{"formula": "Nb2MnSi6", "sg": "C222", "case": "+2% biaxial strain in the (001) plane", "xc": "LDA", "net magnetization [μ_B/atom]": 0.09}
{"formula": "GeFe2O4", "sg": "Fd-3m", "case": "+1.6% uniaxial strain along [111], other dimensions held", "xc": "PBE", "net magnetization [μ_B/atom]": 1.14}
{"formula": "CdI2-type FeBr2", "sg": "P-3m1", "case": "+0.5% uniaxial strain along [11-20]", "observed": "unstrained FeBr2 (P-3m1): saturation moment per atom 1.416 μB (in a saturating field, 4.2 K, magnetization above the metamagnetic transition at 3.15 T)", "xc": "LDA", "net magnetization [μ_B/atom]": 1.33}
{"formula": "BaSrCr2O6", "sg": "Fm-3m", "case": "+3% biaxial strain in the (001) plane, other dimensions held", "xc": "vdW-DF2", "net magnetization [μ_B/atom]": 0.00}
{"formula": "Ni1 O6 Sr2 Te1", "sg": "I4/m", "case": "uniaxial ε_[001] = +1%, ε⊥ = 0", "xc": "PBE", "remark": "not the ground state", "net magnetization [μ_B/atom]": 0.20}
{"formula": "PbRu2SnO6", "sg": "P4/mmm", "xc": "HSEsol", "remark": "doubtful", "net magnetization [μ_B/atom]": 0.40}
{"formula": "Cd1 Mn3 Te4", "sg": "P3̄m1", "case": "at 1.5 GPa", "xc": "PBE", "net magnetization [μ_B/atom]": 0.61}
{"formula": "Mo2 Nb1 Re1 S8", "sg": "P6̄m2", "xc": "LDA", "net magnetization [μ_B/atom]": 0.00}
{"formula": "EuNb6Sn4Ge", "sg": "R-3m", "xc": "PBE+U", "net magnetization [μ_B/atom]": 0.58}
{"formula": "Al1 Se3 V1", "sg": "R32", "xc": "LAK", "net magnetization [μ_B/atom]": 0.40}
{"formula": "Bi1 Gd1", "sg": "Fm3̄m", "xc": "r²SCAN+D4", "net magnetization [μ_B/atom]": 3.50}
{"formula": "In2Fe3AlO9", "sg": "Cmcm", "xc": "PBE+U", "net magnetization [μ_B/atom]": 0.00}